Computed values

With SOGGA11, we obtain for BaMgIn2Ga2 (P-3m1, #164) a cell volume per atom of 28.6 Å^3/atom.
With PBEsol, we obtain for PtPdGe (P4/nmm, #129) a cell volume per atom of 15.2 Å^3/atom.
With MACE-MPA-0 (machine-learned potential), we obtain for Zr3Rh2PdAl3 (P-62m) a cell volume per atom of 17.4 Å^3/atom.
Calculations on Ga2AlTe4 (I-42m) with r²SCAN (remark: doubtful: it relaxed to a cell whose proportions differ from the given one's by over 8%) yield a cell volume per atom of 32.5 Å^3/atom.
Calculations on CePd2Si2 (I4/mmm) with PBEsol yield a cell volume per atom of 17.1 Å^3/atom.
Calculations on RbSc5Te7Se (Cm) with PET-OMat-S (machine-learned potential) yield a cell volume per atom of 31.5 Å^3/atom.
With HSE06, we obtain for BaS3 (Aea2, #41) a cell volume per atom of 28.8 Å^3/atom. In experiments on BaS3 (P21212), the volume is 24.16 Å³/atom (diffraction).
Calculations on Ge3ZnO4 (Pm, #6) with r2SCAN+rVV10 yield a cell volume per atom of 14.8 Å^3/atom.
With PBEsol, we obtain for PdCuAsO (P4/nmm) a cell volume per atom of 16.3 Å^3/atom.
With PET-OMat-S (machine-learned potential), we obtain for TiMo2Ge6 (C222, #21) a cell volume per atom of 15.6 Å^3/atom.
Calculations on Hf2STe3 (C2/m) with r2SCAN+D3(BJ) yield a cell volume per atom of 30.3 Å^3/atom.
With PET-MAD-S 1.6 (machine-learned potential), we obtain for Tl4SSe (P-1) a cell volume per atom of 32.0 Å^3/atom.